Simulation summary

HSEsol gives VTlF2 (R-3m) a total magnetic moment per atom of 0.75 μ_B/atom.
DFT-PBEsol gives a film, in (001) orientation, of Ag2 Pd3 Pt1 (about 8 Å thick (on the ordered crystal's own axes), with Cu for the outermost Ag) a work function of 5.08 eV.
DFT-PBEsol predicts that a (11-20)-oriented surface of Co1 Ru2 (P-6m2) (4.0 Å film) has a total magnetic moment per atom of 0.59 μ_B/atom.
PET-OMat-S (machine-learned potential) gives the point defect Hf_Ti in Ti1 V3 (Fm-3m) (1 in 8) a substitutional energy of 0.46 eV.
r2SCAN+D4 predicts that the point defect Zn_Cu in Cs1 Cu1 K4 O2 Se1 (P4/mmm) (1 in 4) (remark: doubtful: the moment doesn't fit the electron count, so bands are partly filled on this k-mesh) has a cell spin magnetic moment of 0.750 μ_B and a maximum local spin moment of 0.034 μ_B.
r2SCAN+D3(BJ)-ATM predicts that a (010)-oriented surface of Cd1 Mg2 O3 (Cc) (15.1 Å film) has an EA of 3.54 eV.
optPBE-vdW predicts that the (010) surface of RbInP (C2/m) (8.3 Å film) has an EA of 2.32 eV.
PET-MAD-S 1.6 (machine-learned potential) predicts that the (11-20) surface of Nb4ZnSnC2 (P-6m2) (4.8 Å film) has an E_surf of 2.30 J/m2.
DFT-HSE06 gives the (110) surface of CaGaI3 (C2/m) (12.9 Å film) a computed E_gap of 3.91 eV.
PET-OMat-S (machine-learned potential) predicts that the point defect V_Cu[0] in Ba2 Cu2 Mg1 (P4/mbm) (40-atom cell, from the pure elements) (remark: doubtful: the cells may differ in a second way, such as a distortion that only some of them made, so their differences needn't come from the stated change) has an E_form of -0.06 eV.
HSE06+D3 gives a sheet of Sb2S3 (P-1) (1 layer) an ionisation energy of 6.12 eV.
DFT-PBEsol predicts that Au8 Ti1 (I4/mmm) has a heat of formation of -0.12 eV atom⁻¹.
DFT-PBEsol gives ordered Ba1.5Sr0.5VO4 (Amm2) an atomic volume of 14.1 Å^3/atom.
PBEsol+SOC predicts that a (010)-oriented surface of Co1 Ge1 U1 (Pnma) (4.3 Å film) has an E_surf of 1.54 J/m2.
DFT-r2SCAN predicts that the (100) surface of GaAl2N3 (C2/m) (12.3 Å film) has a computed E_gap of 2.42 eV. In experiments on GaAl2N3 (alloy, P63mc), the band gap is 4.87 eV (film, optical transmittance and reflectance).
vdW-DF2 gives Br1 Cl1 Ge1 I2 Rb2 (Immm) a bulk elastic modulus of 16 GPa.
DFT-r2SCAN predicts that the (001) surface of BaAuGa2 (Cmcm) (3.6 Å film) has an electronic density of states near the Fermi level (within about 0.2 eV) of 1.087 states/eV per atom.
PET-OMat-S (machine-learned potential) gives a (10-10)-oriented surface of Pt1 Te1 (P6_3/mmc) (7.3 Å film) an E_surf of 0.27 J/m2.
DFT-PBEsol predicts that the (001) surface of RhPt2 (I41/amd) (11.6 Å film) has a work function of 5.54 eV.
DFT-PBEsol predicts that a (010)-oriented surface of Au1 Ba1 Bi1 Pt1 Sb1 (P2_1/m) (7.2 Å film) has a work function of 3.86 eV.
DFT-HSE06 predicts that a (100)-oriented surface of Au1 La1 O3 (P2_1/m) (7.6 Å film) has an E_surf of 0.60 J/m2.
DFT-PBEsol predicts that a (10-10)-oriented surface of Al1 Sr1 (P6_3/mmc) (3.9 Å film) has a mean nearest-neighbor separation of 2.877 Å, a slab thickness d between the centres of the outermost atoms of 3.921 Å and a smallest interatomic separation of 2.543 Å.
DFT-r2SCAN predicts that Si substituting for Al in Rb6AlSb3 (P21/m) (1 in 4) has a cell parameter a of 10.73 Å, a cell parameter along the b axis of 6.245 Å, a lattice parameter c of 12.43 Å, an average distance from the dopant site to its 3 nearest neighbors of 2.571 Å and an atomic volume change ΔΩ/Ω_0 of -0.149 %.
DFT (LDA) predicts that a (11-20)-oriented surface of H1 S1 Sc1 (P-6m2) (6.9 Å film) has an ionisation energy of 5.51 eV.